HSEsol run on Co2La2O3Se2 [No. 139] (remark: not the ground state) finished: largest atomic spin magnetic moment = 2.473 μ_B [experiment: ordered moment 3.29 μB (for Co, neutron powder diffraction)]
r²SCAN run on rhombohedral CrCl3, nanosheet, 2 ML finished: largest atomic spin magnetic moment = 2.776 μ_B
HSE06 run on CrTi2N3 [No. 164] finished: largest atomic spin magnetic moment = 2.713 μ_B
LDA run on CrBr3 [No. 148], nanosheet, 3 ML finished: largest atomic spin magnetic moment = 3.229 μ_B
PBEsol run on MnCdSe2(11-20) surface [No. 160], 8.6 Å thick layer finished: largest atomic spin magnetic moment = 4.264 μ_B
WC run on CoMg2O4 [No. 227] finished: largest atomic spin magnetic moment = 3.045 μ_B
LDA run on AlMnO3 [No. 2] finished: largest atomic spin magnetic moment = 3.428 μ_B
r²SCAN run on VKH3 [No. 221] finished: largest atomic spin magnetic moment = 2.643 μ_B
HSE06 run on GeSb2Se4, neutral germanium antisite on the antimony site (site 2 of 2) in a sheet, 28-atom supercell finished: largest atomic spin magnetic moment = 0.133 μ_B
HSE06 run on CeRuPO [P4/nmm] finished: largest atomic spin magnetic moment = 0.849 μ_B
PBE run on rhodochrosite (MnCO3) [R-3c] finished: largest atomic spin magnetic moment = 4.393 μ_B [experiment: ordered moment 5 μB (calcite, for Mn)]
PBE run on VTiO4(100) surface [No. 31], 7.3 Å thick layer finished: largest atomic spin magnetic moment = 0.542 μ_B
PBE run on Cu2GaAlS4 [I-4], neutral Cu vacancy (site 1 of 2), under +2.25% of biaxial strain in the (001) plane, 32-atom cell finished: largest atomic spin magnetic moment = 0.085 μ_B
PBE run on BiKTe2 [No. 166], phosphorus atom occupying a tellurium lattice site, -0.8% biaxial strain in the (0001) plane, 1/14 doping finished: largest atomic spin magnetic moment = 0.094 μ_B
HSE03 run on VMn2PO7 [No. 8] finished: largest atomic spin magnetic moment = 4.535 μ_B
PBE run on AlCr2VO6 [No. 146] (remark: not the ground state) finished: largest atomic spin magnetic moment = 2.437 μ_B
LDA run on FeBi2ScO6 [No. 146] (remark: not the ground state) finished: largest atomic spin magnetic moment = 4.079 μ_B
r²SCAN run on V2ZnMgF10 [No. 5] finished: largest atomic spin magnetic moment = 1.872 μ_B, energy of mixing ΔE_mix (reference states: MgVF5 and ZnVF5, both in space group C2/c) = -0.081 meV/atom
PBEsol run on B-Ta2O5, nitrogen atom occupying an oxygen lattice site (site 2 of 3), x_N = 5% (remark: doubtful) finished: largest atomic spin magnetic moment = 0.459 μ_B
PBE run on Mo2W2S5Se3 [No. 156], neutral tungsten vacancy (site 1 of 2), 36-atom supercell finished: largest atomic spin magnetic moment = 0.000 μ_B
HSE06 run on MnFeSSe [No. 160] finished: largest atomic spin magnetic moment = 4.127 μ_B
PBE run on FeSbO4(110) surface [No. 109], 7.1 Å thick layer finished: largest atomic spin magnetic moment = 2.596 μ_B
PBE run on NaMnAs [P4/nmm] finished: largest atomic spin magnetic moment = 3.432 μ_B [experiment: ordered moment 4 μB (tetragonal Cu2Sb-type, powder, for Mn, neutron diffraction)]
PBE run on CoTiO3 [R-3] finished: largest atomic spin magnetic moment = 2.447 μ_B [experiment: ordered moment 3.08 μB (for Co, at 1.5 K, by neutron diffraction, on a powder)]